- In₂Sc₃N₅ (R3m): GGA-PBEsol atomic volume 14.7 Å^3/atom
- LaAuInGa2 (Imm2): BLYP E_f -0.51 eV per atom
- InGa₅B₂Sb₈ (R3m), under uniaxial strain of -2% in the [112̄0] direction: r²SCAN strain-induced change in total energy 3.182 meV atom⁻¹, uniaxial stress (tension positive) -1.920 GPa
- Ga₂AlB₂N₅ (R3m): HSE calculated direct band gap 4.620 eV, hole effective mass (harmonic mean over directions) 0.590 mₑ
- Hf3NbCN3 (P3m1): GGA-PBEsol D(E) averaged from about 0.2 eV below to about 0.2 eV above E_F 0.218 states/eV per atom, G_Hill 165.6 GPa, Hill-averaged Young's modulus 414.6 GPa, C11 537.0 GPa, C12 159.4 GPa, C13 135.7 GPa
- Cs₂CaICl₃ (Immm): HSE (remark: doubtful: it includes the strain energy of another functional's geometry) E_f -2.14 eV per atom
- PtCu3 (Pm-3m): DFT-LDA atomic volume 11.9 Å^3/atom
- ReRh₂ (Immm): r²SCAN room-temperature resistivity 13.0 μΩ cm
- Ba₂C₃ (Pnnm): HSE calculated bandgap energy 1.32 eV
- Ti₃Mn (Immm), at 3 GPa: r²SCAN (remark: without LO-TO splitting) highest Γ-point phonon frequency 290 cm-1
- SrAg₂Au (R3m): GGA-PBEsol bulk elastic modulus 51 GPa
- TaMnIr2 (I-4m2): rMS-RPBEl (remark: not the ground state) E_f -0.45 eV per atom
- Ga₂Al₂AsSb₃ (P3m1), (112̄0)-plane biaxial strain: +2%: HSE atomic volume 28.5 Å^3/atom
- In₂GaB₆ (R3̄m): PET-OMat-S (machine-learned potential) atomic volume 11.3 Å^3/atom
- InGa₃P₃As (R3m), -1.5% (0001) biaxial strain, out-of-plane dimension fixed: GW (G₀W₀@HSE06) calculated bandgap energy 1.51 eV
- PbCdSn₂Sb₄ (I4̄), (001)-plane biaxial strain: -0.8%: PET-OMat-S (machine-learned potential) atomic volume 39.0 Å^3/atom
- Zn₂PBr (I4̄2d), -1.5% [001] uniaxial strain, lateral dimensions fixed: TASK calculated bandgap energy 3.52 eV
- LaLuO₃ (Pmn2₁): AM05 (remark: doubtful: it includes the strain energy of another functional's geometry) formation energy referenced to the Pnma phases of La₂O₃ and Lu₂O₃ 52.81 meV atom⁻¹
- La₃ScO₆ (R3̄): HSE calculated bandgap energy 5.64 eV
- Li₅PS (P4/mmm), under uniaxial strain of +1.6% in the [001] direction: GGA-PBEsol (remark: without LO-TO splitting) highest Γ-point phonon frequency 476 cm-1
- MgBiO₃ (R3̄), (101̄0)-plane biaxial strain: +2%: WC strain-induced change in total energy 7.422 meV atom⁻¹, mean in-plane stress σ_∥ (positive = tensile) 4.362 GPa
- Mg₅Si (P6̄2m): MS0 E_f 0.12 eV per atom
- HfW₂NbSi₄ (Pm): GGA-PBEsol atomic volume 15.0 Å^3/atom
- Cd₂Ga₂O₅ (R3m): GGA-PBEsol (remark: without LO-TO splitting) highest Γ-point phonon frequency 575 cm-1
- Sr₂MnMgO₂Se₂ (Cm): r²SCAN atomic volume 21.5 Å^3/atom
- Cu₂GaTlS₄ (I4̄2m): MACE-MPA-0 (machine-learned potential) G_Hill 23.58 GPa, Hill-averaged Young's modulus 62.72 GPa, C11 84.18 GPa, C12 53.02 GPa, C13 51.41 GPa, C33 75.04 GPa
- MnAl₅ (P6̄2m), (0001)-plane biaxial strain: +1.5%: DFT-LDA lowest q = 0 optical phonon frequency ν_opt (minus sign if imaginary) 173.7 cm-1
- BeCd4Te5 (I-4), at 2 GPa: r²SCAN unit-cell parameter a 9.900 Å, unit-cell edge length c 6.307 Å, crystallographic density D_x 5.892 g/cm3, mean NN distance 2.613 Å, average distance from the Te site to its first coordination shell 2.613 Å
- Ba2SrZnS4 (Cmmm): GGA-PBEsol lowest q = 0 optical phonon frequency ν_opt (minus sign if imaginary) -120.4 cm-1
- MgMoNi₂C (P4/mmm): GGA-PBEsol atomic volume 12.0 Å^3/atom
- GdCoSi (P4/nmm): GGA-PBEsol crystallographic density D_x 7.924 g/cm3, mean NN distance 2.510 Å, unit-cell parameter a 3.901 Å, unit-cell edge length c 6.729 Å, average distance from the Gd site to its 8 nearest neighbors 2.915 Å [experiment: a = 3.975, c = 6.746 Å (powder X-ray diffraction)]
- Mo₂Cr₃Fe (R3̄m), under uniaxial strain of -1.5% in the [112̄0] direction: r²SCAN D(E) averaged from about 0.2 eV below to about 0.2 eV above E_F 1.325 states/eV per atom, strain-induced change in total energy 2.348 meV atom⁻¹, uniaxial stress (tension positive) -4.232 GPa